Calculated properties

half-Heusler IrTiSb [F-43m], +1.2% uniaxial strain parallel to [110]; AM05; E(ε) − E(0): 1.561 meV atom⁻¹; uniaxial stress (tension positive): 2.265 GPa
GaInCu2S4 [I-4]; LDA; mean atomic volume: 21 Å³ per atom
CuAgCs2Te2 [Amm2]; PBEsol; mean atomic volume: 34 Å³ per atom
NbVAu2 [P4/mmm], +0.75% biaxial strain in the (110) plane; r²SCAN; DOS within ~0.2 eV of E_F: 1.070 states/eV per atom; average v_F: 3.506 10⁵ m/s; E(ε) − E(0): 0.773 meV atom⁻¹; mean biaxial stress (tension positive): 1.351 GPa
CdTlF6 [P-1]; BEEF-vdW; DOS within ~0.2 eV of E_F: 1.334 states/eV per atom
BiScLi2Te4 [P2/m]; HSE06; calculated energy band gap: 1.8 eV
TlY2RbSe4 [P-6m2]; PBEsol; orientationally averaged effective hole mass (harmonic average): 0.598 m_0; Hill-averaged shear modulus G_H: 23.89 GPa; VRH-averaged elastic modulus E: 60.15 GPa; second-order elastic constant C11: 71.98 GPa; second-order elastic constant C12: 25.79 GPa
Pd3Mg2Sb [P-3m1]; PBEsol; bulk resistivity at room temperature: 18 μΩ-cm
AlB2-type TaB2 [P6/mmm], biaxially strained by +1.2% in the (10-10) plane; PET-MAD-S 1.6 (machine-learned potential); lowest zone-center optical phonon frequency (negative if imaginary): 399.4 cm-1
m-ZrO2, at 5 gigapascals; LDA; calculated energy band gap: 3.7 eV; vs measured: ZrO2 (P21/c) at ambient pressure: band gap 5.5 eV
AuWHf2 [P4/mmm]; HSE06; Debye temperature from elastic wave velocities: 229.7 K
SrZn2GaGe [I4mm]; r²SCAN; heat of formation: -0.4 eV per atom
Ti3TaCN [Imm2]; PBEsol; longitudinal sound speed in the polycrystalline material: 6.779 km/s; v_t (polycrystal): 3.811 km/s; Debye temperature from elastic wave velocities: 537.6 K
PbCdSTe [Cm]; PBEsol; mean atomic volume: 26 Å³ per atom
B7P2Bi3Sb2 [R3m], at 2.5 gigapascals; r²SCAN (remark: without LO-TO splitting); ω_max(Γ): 767 cm-1
MnSr2O3 [Immm], cell parameters taken from Sr2CuO3; LDA; DOS within ~0.2 eV of E_F: 0.196 states/eV per atom; spin polarization P close to the Fermi level: -23.25 %; largest single-site spin moment (m_max): 3.025 μ_B
SiSe2 [Ibam]; PBEsol; calculated minimum vertical band gap: 2.171 eV
TiSi3O8 [C2/m]; PBEsol (remark: without LO-TO splitting); ω_max(Γ): 883 cm-1
ZrCu2S3 [C2/m]; PET-OMAD-S (machine-learned potential); Hill-averaged shear modulus G_H: 21.68 GPa; VRH-averaged elastic modulus E: 57.54 GPa; Hill-averaged Poisson ratio: 0.327; longitudinal sound speed in the polycrystalline material: 4.185 km/s; v_t (polycrystal): 2.121 km/s; Debye temperature from elastic wave velocities: 269.8 K
Cu2HgGeS2Te2 [C2], -2% biaxial strain in the (010) plane; r²SCAN; mean atomic volume: 24 Å³ per atom
AlGa2In2N5 [R3m]; PBEsol; heat of formation: -0.4 eV per atom
ordered GaP0.8Sb0.2 [I-4m2]; HSE06; conduction-band effective mass: 0.18 m_0
AlZn2Mo [P4/mmm]; PET-OMAD-S (machine-learned potential); second-order elastic constant C44: 103.3 GPa; Hill-averaged Poisson ratio: 0.294; longitudinal sound speed in the polycrystalline material: 5.565 km/s; v_t (polycrystal): 3.007 km/s; Debye temperature from elastic wave velocities: 414.2 K
Ba2MnZn2As2O2 [I4/mmm], -0.5% biaxial strain in the (001) plane; PBEsol; lowest zone-center optical phonon frequency (negative if imaginary): 63.85 cm-1